Simulation summary

CdI2-type HfS2, +3% biaxial strain in the (0001) plane by LDA -> volume 21.9 Å³ per atom
AgTaO3 [Pm-3m], -3% biaxial strain in the (001) plane by PBEsol -> volume 11.8 Å³ per atom [expt.: unstrained AgTaO3 (R3c): volume = 12.10 Å³/atom (diffraction)]
tetragonal ordered Ca0.5Sr0.5TiO3 [P4/mmm, #123], at 3 GPa by PBE -> volume 11.8 Å³ per atom
orthorhombic BaHg2SnSe4 [I222, #23] by PBE (remark: doubtful: the gap is so narrow that the bands may be crossed or inverted) -> computed smallest direct gap 0.094 eV
trigonal ordered Hf0.2Ti0.8Se2 [P-3m1, #164], -3.6% biaxial strain in the (0001) plane by PBE+D3(BJ) -> computed band gap 0.00 eV
4H-SiC, at 6 GPa by GW (G₀W₀@PBEsol) -> computed smallest direct gap 4.309 eV [expt.: SiC (3C, F-43m) at ambient pressure: smallest direct gap = 5.8 eV (X5v-X1c critical point transition, assigned with band calculation, reflectivity)]
tetragonal NaAlSi [P4/nmm, #129], on the lattice of NaAlGe by PBE (remark: doubtful) -> density of states within about 0.2 eV of the Fermi level 0.131 states/eV per atom
open-framework Si (Si24) [Cmcm] by LDA (remark: without LO-TO splitting) -> top optical phonon 538 cm⁻¹ [expt.: Si (diamond cubic, Fd-3m): highest zone-centre phonon = 520 cm⁻¹ (single crystal, micro-Raman)]
simple cubic Sb by PBE+D4 -> bulk modulus 60 GPa [expt.: Sb (R-3m): bulk modulus = 38.3 GPa (298 K, isothermal)]
orthorhombic Ce2HfO6 [Immm, #71] by PBE -> hole mass (harmonic mean over directions) 1.575 m_e
trigonal NbMoN2 [P-3m1, #164], -4.5% uniaxial strain along [0001] by LDA -> density of states within about 0.2 eV of the Fermi level 0.395 states/eV per atom, mean Fermi velocity 5.880 10⁵ m/s
rhombohedral Cs4HfGeCl12 [R-3m, #166] by PBEsol -> density 3.690 g/cm³, mean distance to the nearest neighbour 2.654 Å, lattice constant a 7.277 Å, lattice constant c 35.56 Å, mean distance from the Hf site to its 6 nearest neighbours 2.445 Å
tetragonal ordered Ga0.25Al0.75N [P-4m2, #115], -3.6% biaxial strain in the (110) plane by PBEsol+D3(BJ) -> lowest optical phonon at the zone centre (negative if imaginary) 180.6 cm⁻¹
CdZnTe2 [R3m], -1.2% biaxial strain in the (0001) plane by PET-OMat-S (machine-learned potential) -> volume 32.3 Å³ per atom
quartz (SiO2) [P3_221, #154] by HSE06 -> computed smallest direct gap 7.812 eV [expt.: SiO2 (P42/mnm): optical gap = 8.75 eV (single crystal, 290 K, optical absorption threshold)]
tetragonal ordered Ba0.5Sr0.5HfO3 [P4/mmm, #123], -2% uniaxial strain along [001] by PBE -> mean electron mass 0.46 electron masses
cubic Mg3Cu3As4 [P-43m, #215], +3% biaxial strain in the (001) plane by AM05 -> density of states within about 0.2 eV of the Fermi level 0.511 states/eV per atom
hexagonal ordered W0.5Mo0.5PBr [P-6m2, #187], at 2 GPa by vdW-DF-cx -> volume 17.9 Å³ per atom
C36 NbCo2 [P63/mmc] by LAK -> density of states within about 0.4 eV of the Fermi level 1.354 states/eV per atom
CuAu-I ordered In0.5Ga0.5As [P-4m2, #115] by vdW-DF-cx -> volume 25.5 Å³ per atom
monoclinic Sn3Te2 [P2_1/m, #11] by WC -> density of states within about 0.2 eV of the Fermi level 0.356 states/eV per atom
2H-NbSe2 [P6_3/mmc, #194], +1% biaxial strain in the (0001) plane by PBE+D3(BJ) -> density of states within about 0.2 eV of the Fermi level 0.892 states/eV per atom, energy relative to the unstrained cell 2.225 meV/atom, mean in-plane stress, positive in tension 1.903 GPa
Bi2Te2Se, atomically thin sheet, +1.6% biaxial strain in its plane by PBEsol -> lowest optical phonon at the zone centre (negative if imaginary) 35.77 cm⁻¹
MgCd2Zn3O6 [P3m1], +2% biaxial strain in the (0001) plane by HSE06 -> computed band gap 1.66 eV